First-principles data

When CaY<sub>3</sub>In<sub>4</sub> (R-3m, No. 166) is calculated with r²SCAN+rVV10, the incompressibility is 58 GPa. We ran DFT (r2SCAN) on BaMg2F6 (P4/mmm) and found that its incompressibility is 80 GPa. When TiV<sub>3</sub> (P4/nmm, No. 129) is calculated with DFT (r2SCAN), the incompressibility is 123 GPa. When Ca<sub>2</sub>Cu(PO<sub>4</sub>)<sub>2</sub> (P-1, No. 2) is calculated with r²SCAN+U+rVV10, the incompressibility is 74 GPa. When Sr4HfO6 (R-3c) is calculated with DFT (r2SCAN), the incompressibility is 97 GPa. When Rb<sub>2</sub>Sn(OH)<sub>6</sub> (R-3, No. 148) is calculated with r²SCAN+rVV10, the incompressibility is 37 GPa. Experimentally, Hf3AlN (phase not stated) has a bulk modulus of 149 GPa (ceramic). When Hf<sub>3</sub>AlN (Cmcm, No. 63) is calculated with r²SCAN+rVV10, the incompressibility is 166 GPa. We ran r²SCAN+rVV10 on Cs<sub>2</sub>Tb<sub>6</sub>N<sub>2</sub>Te<sub>7</sub> (C2/m, No. 12) and found that its incompressibility is 37 GPa. Experiment gives BPO4 (I-4) a bulk modulus of 56 GPa (powder, high-pressure X-ray diffraction). We ran DFT (r2SCAN) on quartz-type BPO<sub>4</sub> and found that its incompressibility is 96 GPa. In the lab, Bi2Ga4O9 (Pbam) shows a bulk modulus of 102 GPa (synchrotron powder XRD in diamond anvil cell). When mullite-type Bi<sub>2</sub>Ga<sub>4</sub>O<sub>9</sub> is calculated with DFT (r2SCAN), the incompressibility is 104 GPa. We ran DFT (r2SCAN) on M'-type GdTaO<sub>4</sub> and found that its incompressibility is 159 GPa. When YNi<sub>2</sub>Ga<sub>5</sub> (Immm, No. 71) is calculated with DFT (r2SCAN), the incompressibility is 108 GPa. We ran DFT (r2SCAN) on CsCl-type RhZn and found that its incompressibility is 196 GPa. We ran r²SCAN+U on NaV<sub>3</sub>O<sub>7</sub> (Pmn2<sub>1</sub>, No. 31) and found that its incompressibility is 47 GPa. When BaAu<sub>4</sub>Ga<sub>4</sub> (P4<sub>2</sub>/nmc, No. 137) is calculated with DFT (r2SCAN), the incompressibility is 74 GPa. When CuZnGaTe3 (Cm) is calculated with r²SCAN+rVV10, the incompressibility is 55 GPa. We ran r²SCAN+rVV10 on HgBeS<sub>2</sub> (I-42d, No. 122) and found that its incompressibility is 79 GPa. We ran DFT (r2SCAN) on Na<sub>3</sub>LiWO<sub>5</sub> (P-1, No. 2) and found that its incompressibility is 68 GPa. We ran DFT (r2SCAN) on Ti<sub>6</sub>C<sub>2</sub>O (C2/m, No. 12) and found that its incompressibility is 174 GPa. We ran DFT (r2SCAN) on Sc2TeSe2 (Immm) and found that its incompressibility is 47 GPa. When Sc<sub>3</sub>N<sub>2</sub>S (P-3m1, No. 164) is calculated with r²SCAN+rVV10, the incompressibility is 168 GPa. When chalcopyrite-type LiPN<sub>2</sub> is calculated with DFT (r2SCAN), the incompressibility is 145 GPa. We ran DFT (r2SCAN) on Sn2Te3 (R-3m) and found that its incompressibility is 24 GPa. When K<sub>2</sub>NaInSb<sub>2</sub> (Cmce, No. 64) is calculated with r²SCAN+rVV10, the incompressibility is 23 GPa.